Ta3Mn3Sn2 [P-6m2, no. 187] by PBE -> electronic density of states near the Fermi level (within about 0.4 eV) 0.880 states/eV per atom, spin polarization ratio near the Fermi energy -3.44 %, largest local magnetic moment (spin contribution) 1.768 μ_B
ordered Zr0.5Ti0.5Si2 [Amm2, no. 38], Ge substitutional on Si (site 4 of 4), 1-in-20 replacement by r2SCAN -> electronic density of states near the Fermi level (within about 0.4 eV) 0.265 states/eV per atom
TiVO4 [P21, no. 4] by WC -> electronic density of states near the Fermi level (within about 0.4 eV) 0.408 states/eV per atom, spin polarization ratio near the Fermi energy 88.51 %, largest local magnetic moment (spin contribution) 0.938 μ_B
Hf7TaC5 [Cm] by PBE -> electronic density of states near the Fermi level (within about 0.4 eV) 0.361 states/eV per atom
β-cobalt aluminide, neutral Co-on-Al antisite defect, 32-atom simulation cell by PBE -> electronic density of states near the Fermi level (within about 0.4 eV) 0.602 states/eV per atom, spin polarization ratio near the Fermi energy -10.43 %, largest local magnetic moment (spin contribution) 1.536 μ_B
Ge7C [P3m1] by PBE (remark: doubtful) -> electronic density of states near the Fermi level (within about 0.4 eV) 0.121 states/eV per atom
BaSnGe2 [Cmcm, no. 63] by LDA (VWN) -> electronic density of states near the Fermi level (within about 0.4 eV) 0.356 states/eV per atom
NbAl2Ga [I-4m2, no. 119] by WC -> electronic density of states near the Fermi level (within about 0.4 eV) 0.172 states/eV per atom
Ag3As [P63cm], neutral Ag vacancy (site 3 of 4), 24-atom cell by PBEsol -> electronic density of states near the Fermi level (within about 0.4 eV) 0.235 states/eV per atom
Ti2Sn2MoSe10 [C2] by LDA -> electronic density of states near the Fermi level (within about 0.4 eV) 0.487 states/eV per atom
Cu6GaSn [P-6m2], neutral Cu vacancy (site 2 of 2), 24-atom cell by vdW-DF-cx -> electronic density of states near the Fermi level (within about 0.4 eV) 0.316 states/eV per atom
WReS2Te2 [Pm, no. 6] by vdW-DF -> electronic density of states near the Fermi level (within about 0.4 eV) 0.441 states/eV per atom, largest local magnetic moment (spin contribution) 0.006 μ_B
Co [Fm-3m] by LDA -> electronic density of states near the Fermi level (within about 0.4 eV) 1.292 states/eV per atom, spin polarization ratio near the Fermi energy -42.66 %, largest local magnetic moment (spin contribution) 1.582 μ_B [experiment: Co (cubic close-packed (fcc), nanocrystalline, Fm-3m): ordered moment 1.8 μB (film, 21.6 nm, for Co, 300 K, SQUID magnetometry)]
Co4HfZrSi4 [P4/mmm, no. 123], Ge substitutional on Si (site 2 of 2), dopant: Ge, 25% by PBEsol+SOC -> electronic density of states near the Fermi level (within about 0.4 eV) 0.607 states/eV per atom
tetragonal Zr2Fe, Mn substitutional on Fe, dopant: Mn, 25% by r2SCAN -> electronic density of states near the Fermi level (within about 0.4 eV) 1.049 states/eV per atom
AuAgZn2 [Fm-3m], neutral Ag vacancy, 32-atom cell by BLYP -> electronic density of states near the Fermi level (within about 0.4 eV) 0.261 states/eV per atom